Simulation summary

Formula, Symmetry, Case, Functional, Remark, Highest phonon wavenumber at q = 0 (without LO–TO splitting) [cm^-1], experiment
hexagonal MoP, -, -, PBEsol, without LO-TO splitting, 412, "highest zone-centre phonon = 409 cm⁻¹ (single crystal, Raman at room temperature)"
CsCl-type AuCs, -, under uniaxial strain of +2% in the [110] direction, PBE, without LO-TO splitting, 49, -
half-Heusler PdSbSc, -, -, PBEsol, without LO-TO splitting, 220, -
Ag₈K₂Se₃Te₃, Pmm2, -, MACE-MPA-0 (machine-learned potential), without LO-TO splitting, 139, -
NbO₈Ta₃, P4/mmm, -, MACE-MPA-0 (machine-learned potential), without LO-TO splitting, 577, -
Cs₂HgSe, Fm-3m, same cell size and shape as Cs₂HgTe, PBEsol, without LO-TO splitting, 58, -
GePt₆Si₂, P-62m, -, PET-OMat-S (machine-learned potential), without LO-TO splitting, 372, -
BaCl₂F₂Pb, R-3m, -, PET-MAD-S 1.6 (machine-learned potential), without LO-TO splitting, 216, -